## ScInSb2S6 in No. 160
PBE0 results
computed electronic band gap: 1.71 eV

## ordered Mg0.75Zn0.25Te in No. 121
PBEsol results
computed electronic band gap: 2.00 eV

## copper(I) telluride in No. 194
HSEsol results
computed electronic band gap: 0.22 eV
experiment: Cu2Te (hexagonal): band gap = 1.1 eV (300 K, direct, uncertain)

## vanadium diboride in No. 166
rSCAN results
computed electronic band gap: 0.00 eV
experiment: VB2 (P6/mmm): band gap = 0 eV (a metal, no gap)

## LaInF6 in No. 148
HSE06 results
computed electronic band gap: 8.12 eV

## MgRhF6 in R-3
HISS results
computed electronic band gap: 3.47 eV

## wurtzite-stannite Cu2CdSiS4, under 7.5 GPa pressure
PBEsol+D3(BJ) results
computed electronic band gap: 1.31 eV
experiment: Cu2CdSiS4 (orthorhombic, Pmn21) at ambient pressure: band gap = 2.45 eV

## BiSb3Se6 in No. 6
SCAN+rVV10 results
remark: doubtful: the gap is so narrow that the bands may be crossed or inverted
computed electronic band gap: 0.14 eV

## CsRbLi4AsP in Pmm2
DD-r2SCANH results
computed electronic band gap: 1.94 eV

## AgInGeTeS3 in No. 1
GW (G0W0 from PBEsol) results
computed electronic band gap: 2.14 eV

## ordered Ca4NSbTe0.5Se0.5 in No. 38
r2SCAN0 results
computed electronic band gap: 2.37 eV

## BeZr in Cmcm
PBEsol results
computed electronic band gap: 0.00 eV

## Zn7S4Se3 in No. 160
B3LYP results
computed electronic band gap: 2.85 eV

## Mg3Ga2O6 in No. 160, -2.4% biaxial strain parallel to (0001)
GW (G0W0 from HSE06) results
computed electronic band gap: 5.51 eV

## CsBrF2 in No. 166, +1.5% biaxial strain parallel to (0001)
vdW-DF-C09 results
computed electronic band gap: 2.75 eV

## RhTaO4 in No. 109
DD-RSH-CAM+SOC results
computed electronic band gap: 3.62 eV

## Te4SbAs3I4 in Cm
HSE06+D3(BJ) results
computed electronic band gap: 1.16 eV

## BiSbTe2S in P2/m
r2SCAN+D3(BJ) results
computed electronic band gap: 0.42 eV

## 2H-molybdenum ditelluride
LDA results
computed electronic band gap: 0.73 eV
experiment: band gap = 1.0 eV (2H)

## rutile HfO2 in P42/mnm
HSE06 results
computed electronic band gap: 5.65 eV
experiment: HfO2 (phase not stated): band gap = 5.9 eV

## SrSc2HfO6 in R-3
QSGW results
computed electronic band gap: 7.72 eV

## platinum in No. 194
HSE06 results
computed electronic band gap: 0.00 eV
experiment: Pt (Fm-3m): band gap = 0 eV (a metal, no gap)

## Na2PtI6 in R-3, +3% uniaxial strain along [11-20]
LDA results
computed electronic band gap: 0.96 eV

## Re3Si4 in No. 139
rSCAN results
computed electronic band gap: 0.00 eV

## ZnScS2 in R-3m
LDA results
computed electronic band gap: 0.00 eV

## Ba2ZnSn in No. 225
PBEsol+SOC results
computed electronic band gap: 0.00 eV

## Ba4AgZn in P4/mmm
HSE06 results
computed electronic band gap: 0.00 eV

## Y2AgPt5P2 in No. 107
PBEsol results
computed electronic band gap: 0.00 eV

## KAcPb2Se4 in No. 139
M11 results
computed electronic band gap: 5.92 eV

## Hf6Mo2WPd3 in Cmmm
PBEsol results
remark: doubtful: it relaxed to a cell whose proportions differ from the given one's by over 8%
computed electronic band gap: 0.00 eV

## PbGe3Si in No. 44, cell parameters taken from SnGe3Si
HSE06 results
computed electronic band gap: 0.00 eV

## strontium indate in No. 4
HSE06 results
computed electronic band gap: 2.85 eV
experiment: SrIn2O4 (tunnel structure, Pnma): band gap = 3.6 eV